First-principles data

Mo6AlSn (space group Pm-3); PBEsol; V/N 15.6 Å³/atom
KNaTeBr6 (space group P312), -0.5% uniaxial strain along [11-20]; r2SCAN; V/N 36.6 Å³/atom
chalcopyrite CuBS2, -0.5% uniaxial strain along [110]; r2SCAN; V/N 14.0 Å³/atom
Mo2Cr3Fe (space group R-3m), at 4 GPa; MS-B86bl; V/N 12.3 Å³/atom
TlAsF6 (space group R-3), -3% biaxial strain in the (11-20) plane; PET-OMat-S (machine-learned potential); V/N 16.3 Å³/atom
ZnZrRuRh (space group F-43m); PET-OMat-S (machine-learned potential); V/N 15.6 Å³/atom
LiHBrI (space group Pm); PBEsol; V/N 25.8 Å³/atom
AgRu7 (space group P4/mmm); HSE06; V/N 13.8 Å³/atom
BaSrAsI (space group R3m), +0.8% biaxial strain in the (11-20) plane; r2SCAN; V/N 39.6 Å³/atom
Ta2Cu (space group Fmmm); vdW-DF3-opt1; V/N 15.7 Å³/atom
Ruddlesden-Popper Ba2SnO4, -0.8% biaxial strain in the (001) plane; TM; V/N 16.3 Å³/atom [experiment: unstrained Ba2SnO4 (I4/mmm): volume 16.17 Å³/atom (diffraction)]
CaPbCl4 (space group P4/mmm); optB88-vdW; V/N 27.2 Å³/atom
LaIr3Pt2 (space group P6/mmm); optB88-vdW; V/N 18.5 Å³/atom
HgN2 (space group C2/m); PBEsol+U; V/N 25.0 Å³/atom
TaWV2Ge2 (space group P4mm); r2SCAN+D3(BJ); V/N 14.6 Å³/atom
Cs2TeCl4I2 (space group I4/mmm); TM; V/N 35.4 Å³/atom
Pb2CdS2Se (space group Cm), +1% biaxial strain in the (001) plane; r2SCAN; V/N 27.2 Å³/atom
ordered KCaI2.5Br0.5 (space group P1); r2SCAN; V/N 43.8 Å³/atom
PbO2 (space group Pnnm), at 3 GPa; HISS (remark: doubtful); V/N 13.2 Å³/atom [experiment: PbO2 (P42/mnm) at ambient pressure: volume 13.88 Å³/atom (diffraction)]
HfCuNiAl (space group P63mc); SOGGA; V/N 14.3 Å³/atom
Sn4Ge7Si (space group P3m1); PBEsol; V/N 26.3 Å³/atom
NH4At (space group P-43m); PBEsol; V/N 13.7 Å³/atom
Be2STe (space group I-42d), +3.6% biaxial strain in the (001) plane; GAM; V/N 19.7 Å³/atom
ZrAuLi (space group I4mm); MS-B86bl; V/N 17.7 Å³/atom
Au2AlBSe4 (space group I-4); LDA; V/N 20.6 Å³/atom
TaTi2Al4 (space group I4/mmm); MS0; V/N 16.3 Å³/atom
ordered MgSe0.125S0.125Te0.75 (space group Pm), -1% uniaxial strain along [010]; HSE06; V/N 31.1 Å³/atom
Al4PAs2Sb (space group Pmm2); GFN1-xTB (tight binding); V/N 22.3 Å³/atom
ordered LaSe0.5S0.5At (space group Cm); rVV10; V/N 38.0 Å³/atom
CdBe3SeTe3 (space group Amm2); mBEEF; V/N 24.0 Å³/atom
Cs2AgBiCl6 double perovskite; SCAN+rVV10; V/N 30.7 Å³/atom [experiment: volume 31.43 Å³/atom (293 K, diffraction)]
Cs3AsO4 (space group P63); SevenNet-0 (machine-learned potential); V/N 31.2 Å³/atom [experiment: Cs3AsO4 (Pnma): volume 23.30 Å³/atom (diffraction)]